Computed values

Crystal	Space group	System	Theory	Remark	Result	measured
As2NaNiV	No. 119	-	PBEsol+SOC	-	DOS within ~0.2 eV of E_F 0.489 states/eV per atom	-
AsBaPt2	No. 122	under an applied pressure of 1 GPa	HISS	doubtful	DOS within ~0.2 eV of E_F 0.180 states/eV per atom	-
GaSbTa6	No. 200	-	LAK	-	DOS within ~0.2 eV of E_F 1.032 states/eV per atom	-
C2TaZr2	No. 15	-	r2SCAN+SOC	-	DOS within ~0.2 eV of E_F 0.351 states/eV per atom	-
Cu2In	No. 63	under an applied pressure of 2 GPa	WC	-	DOS within ~0.2 eV of E_F 0.273 states/eV per atom	-
Ag3Pt2Sr	No. 191	-	r2SCAN+SOC	-	DOS within ~0.2 eV of E_F 0.335 states/eV per atom	-
Al4Ni5Sc	No. 123	-	DFT (r2SCAN)	-	DOS within ~0.2 eV of E_F 0.492 states/eV per atom	-
CaMgPd2Zn	No. 119	-	AM05	-	DOS within ~0.2 eV of E_F 0.350 states/eV per atom	-
GeRe	No. 198	-	DFT-LDA	-	DOS within ~0.2 eV of E_F 0.696 states/eV per atom	-
Nb2WB6	R-3m	-	rMS-RPBEl	-	DOS within ~0.2 eV of E_F 0.403 states/eV per atom	-
Al3Zr	P4/mmm	on the lattice of Mg3Zr	DFT-LDA	-	DOS within ~0.2 eV of E_F 0.806 states/eV per atom; ⟨v_F⟩ 4.118 10⁵ m/s	-
ReAg8	I4/mmm	on the lattice of RePt8	DFT-LDA	-	DOS within ~0.2 eV of E_F 0.772 states/eV per atom; maximum local spin moment 0.036 Bohr magnetons	-
Cd4LaY	No. 216	-	WC	-	DOS within ~0.2 eV of E_F 0.829 states/eV per atom	-
delta-Sb2Te	-	(0001)-plane biaxial strain: +2%	DFT-LDA	-	DOS within ~0.2 eV of E_F 0.055 states/eV per atom	-
TiMoCN	R-3m	-	r2SCAN+SOC	-	DOS within ~0.2 eV of E_F 0.482 states/eV per atom	-
Ga5N4Sb	No. 8	-	hybrid DFT (HSE06)	doubtful	DOS within ~0.2 eV of E_F 0.080 states/eV per atom	-
AlCuTi2	No. 123	-	DFT (PBEsol)	-	DOS within ~0.2 eV of E_F 1.146 states/eV per atom; ⟨v_F⟩ 3.040 10⁵ m/s; orientationally averaged unscreened plasma frequency 4.912 eV; unscreened plasma energy in the basal plane 5.495 eV; ħω_p,c 3.462 eV; directionally averaged resistivity–mean free path product 7.571 10⁻¹⁶ Ω m²	-
SbO2At	Cmcm	-1% biaxial strain in the (001) plane	HSE06+D3(BJ)	doubtful	DOS within ~0.2 eV of E_F 0.142 states/eV per atom	-
AsPtTe	No. 31	-	DFT (r2SCAN)	-	DOS within ~0.2 eV of E_F 0.498 states/eV per atom	-
AsCuPt2	No. 225	-	HISS+SOC	-	DOS within ~0.2 eV of E_F 0.460 states/eV per atom; ⟨v_F⟩ 6.279 10⁵ m/s	-
Ba2PbSiZn2	No. 187	strained +1.5% in shear between [1-100] and [11-20]	DFT (PBEsol)	-	DOS within ~0.2 eV of E_F 0.366 states/eV per atom; strain-induced change in total energy 0.632 meV per atom; stress in shear 0.441 GPa	-
CuPd2Sn	No. 139	(010)-plane biaxial strain: -1.5%	DFT-LDA	-	DOS within ~0.2 eV of E_F 0.411 states/eV per atom; ⟨v_F⟩ 7.522 10⁵ m/s	-
NiPt	No. 166	(10-10)-plane biaxial strain: +1.5%	DFT (r2SCAN)	-	DOS within ~0.2 eV of E_F 0.595 states/eV per atom; ⟨v_F⟩ 5.564 10⁵ m/s; spin polarization ratio near the Fermi energy -39.04 %; maximum local spin moment 1.004 Bohr magnetons; strain-induced change in total energy 6.954 meV per atom; mean in-plane stress (negative in compression) 5.372 GPa	unstrained Ni0.5Pt0.5 (alloy, Fm-3m): ordered moment 0.28 μB (for Ni, magnetic diffuse neutron scattering)
C2NVZr2	No. 139	-	hybrid DFT (HSE06)	-	DOS within ~0.2 eV of E_F 0.227 states/eV per atom; spin polarization ratio near the Fermi energy 24.86 %; maximum local spin moment 1.117 Bohr magnetons	-
V2Ni	Fmmm	-	r2SCAN+rVV10	-	DOS within ~0.2 eV of E_F 0.960 states/eV per atom; ⟨v_F⟩ 3.474 10⁵ m/s	-
Co3GaSc2	No. 166	-	r2SCAN+rVV10	-	DOS within ~0.2 eV of E_F 1.131 states/eV per atom	-
Ge3SiTiW	No. 5	-	MS0	-	DOS within ~0.2 eV of E_F 0.358 states/eV per atom	-
BiPTl2	No. 122	fixed In2PBi cell	DFT (PBEsol)	-	DOS within ~0.2 eV of E_F 0.108 states/eV per atom	-
nickel monosilicide	No. 194	-	DFT (PBEsol)	-	DOS within ~0.2 eV of E_F 0.481 states/eV per atom; ⟨v_F⟩ 7.092 10⁵ m/s; total energy with respect to the Pnma structure 553.0 meV per atom	-
Ca2NiRhZn	No. 44	under an applied pressure of 3 GPa	DFT (r2SCAN)	-	DOS within ~0.2 eV of E_F 0.406 states/eV per atom	-
SrPd2Ga3	P6/mmm	-	hybrid DFT (HSE06)	-	DOS within ~0.2 eV of E_F 0.465 states/eV per atom	-
Fe2Ni3	No. 139	-	AM05	-	DOS within ~0.2 eV of E_F 0.757 states/eV per atom; spin polarization ratio near the Fermi energy -53.61 %; maximum local spin moment 2.625 Bohr magnetons	-